- ordered Zn0.5Hg0.5S in P21/m: r2SCAN+rVV10 calculated band gap 1.12 eV
- HfTa3Zn8 in P3m1: PBEsol calculated band gap 0.00 eV
- SrCaCo2In8 in Pmm2: r2SCAN calculated band gap 0.00 eV
- CsRbNaYCl6 in F-43m: TPSS calculated band gap 5.36 eV
- Cd3Y2O6 in R3m, on the lattice of Mg3Y2O6: evGW0@r2SCAN calculated band gap 2.06 eV
- tin tetraiodide in I-42m: N12-SX calculated band gap 2.54 eV; vs measured: SnI4 (Pa-3): optical gap 2.6 eV (film, UV-vis absorption)
- Mn3Sn2 in Pnma: BLYP calculated band gap 0.00 eV
- K2MnCl4Br2 in I4/mmm, [001] axis strained uniaxially by +2.4%: DD-r2SCANH calculated band gap 1.99 eV
- Co2Pd2Cu3 in Imm2, -1% uniaxial strain along [100]: HSEsol calculated band gap 0.00 eV
- Ta2Mo4C3 in C2/m, C2/m-type order, 44% pairs of dissimilar atoms: r2SCAN calculated band gap 0.00 eV
- CdZr3Se in Cmcm: LDA calculated band gap 0.00 eV
- ReWZr2S8 in P3m1: optB86b-vdW calculated band gap 0.00 eV
- Ba2PbTeO6 in C2/m: DD-r2SCANH calculated band gap 3.82 eV
- Mn2GeSe4 in I-42m, [001] axis strained uniaxially by -0.8%: HSE06 calculated band gap 2.03 eV
- LuBiAl2O6 in P4/mmm: HSE06 calculated band gap 4.22 eV
- W3CoNi4 in P4/mmm: PBEsol+DMFT calculated band gap 0.00 eV